formula & symmetry & system & method & remark & result & expt. \\
\hline
ZrSSe & No. 12 & point defect N$_{S}$, x_N = 12.5% & PBEsol & - & theoretical gap between filled and empty levels 0.000 eV & - \\
GaVC2 & R3m & Nb substituting for V, 1 in 7 & PBEsol & doubtful & lattice constant a 3.304 Å; lattice constant c 15.59 Å & - \\
cesium tin(IV) iodide & No. 225 & (111) surface plane, 20.9-Å-thick slab & LDA & doubtful: it includes the strain energy of another functional's geometry & surface energy 0.09 J/m2 & - \\
cadmium oxide & No. 225 & (001) surface plane, 7.0-Å-thick slab & LDA & - & surface energy 0.82 J/m2 & CdO (Fm-3m): mean surface energy = 0.5 J/m² (rough surface enthalpy from heat of dissolution of powder, heat of solution calorimetry) \\
SOD-magnesium oxide & - & (001) surface plane, 6.6-Å-thick slab & rigid-ion Morse (force field) & - & surface energy 1.57 J/m2 & MgO (rock-salt, Fm-3m): surface energy = 1.15 J/m² ((001) face) \\
Y2TaNbO8 & C2 & - & revTPSS & doubtful: it includes the strain energy of another functional's geometry & energy of formation -3.23 eV/atom & - \\
CeCo2Si2 & I4/mmm & (100) surface, 3.9 Å film & r2SCAN & - & theoretical band gap 0.23 eV & bulk CeCo2Si2 (I4/mmm): band gap = 0 eV (a metal, no gap) \\
L12 Fe$_3$Ni & No. 221 & (111) surface plane, 4.0-Å-thick slab & PBEsol & - & density of states within about 0.2 eV of the Fermi level 1.182 states/eV per atom; spin polarisation near the Fermi level -66.44 %; largest spin moment on one atom 2.620 μB & - \\
MnGa$_4$ & No. 229 & point defect Mn$_{Ga}$ (q = 0), 30-site supercell & PBEsol & - & density of states within about 0.4 eV of the Fermi level 0.417 states/eV per atom; spin polarisation near the Fermi level -19.05 %; net spin moment of the cell 2.744 μB; largest spin moment on one atom 2.955 μB & - \\
cotunnite-type SnCl2 & Pnma & Al substituting for Sn, 25% Al & rev-vdW-DF2 & - & net spin moment of the cell 1 μB; largest spin moment on one atom 0.240 μB & - \\
Si$_2$COS & No. 9 & (010) surface plane, 6.2-Å-thick slab & PBEsol & - & electron affinity 2.88 eV & - \\
IrCoGeSi & No. 4 & (100) surface plane, 4.6-Å-thick slab & revPBE & - & ionization energy 4.64 eV & - \\
hexagonal tungsten disilicide & No. 180 & (0001) surface plane, 13.3-Å-thick slab & r2SCAN & - & work function 4.23 eV & WSi2 (I4/mmm): work function = 4.7 eV (approximate mid-value of reported values) \\
CsZnBAs$_2$O$_8$ & No. 2 & - & PBE0@PBE & - & theoretical band gap 6.55 eV & - \\
In$_4$Ga$_4$S$_3$Se$_5$ & No. 6 & - & PBEsol+D3(BJ) & - & theoretical band gap 0.54 eV & - \\
tungsten & - & (110) surface plane, 4.5-Å-thick slab & MACE-MPA-0 (machine-learned potential) & - & surface energy 3.12 J/m2 & W (Im-3m): mean surface energy = 2.9 J/m² (crystal-vapour) \\
Bi$_2$Te$_2$S & No. 166 & 2D slab, 1-layer & LDA & - & electron affinity 4.71 eV & - \\
m-zirconia & - & (010) surface plane, 10.4-Å-thick slab & PBE0@PBE & - & theoretical smallest direct gap 4.190 eV & bulk ZrO2 (monoclinic, P21/c): smallest direct gap = 5.3 eV (electron energy loss spectroscopy) \\
K$_4$MnZnTe$_4$ & No. 23 & - & PBE & - & mean distance from Zn to its 4 nearest neighbours 2.726 Å & - \\
SnSi$_2$CGe$_2$ & No. 119 & (100) surface plane, 5.5-Å-thick slab & PBEsol & - & work function 4.88 eV & - \\
As$_2$Sb$_2$SeS$_2$Te$_3$ & No. 2 & - & PBE+D3(BJ) & doubtful: the gap is so narrow that the bands may be inverted & mean electron mass 0.15 m_e & - \\
Al$_4$SnO$_8$ & No. 12 & point defect Vac$_{Al}$ (q = 0) (4-fold site), 26-atom host supercell, chemical potentials taken from the elemental phases & PBE+D3(BJ) & doubtful: it includes the strain energy of another functional's geometry & defect formation energy 12.10 eV & - \\
ScAlN2 & P-6m2 & (11-20) surface, 5.2 Å film & HSE06 & - & theoretical band gap 2.00 eV & - \\
krutaite (copper diselenide) & - & (001) surface plane, 6.0-Å-thick slab & r2SCAN & doubtful: it includes the strain energy of another functional's geometry & surface energy 0.17 J/m2 & - \\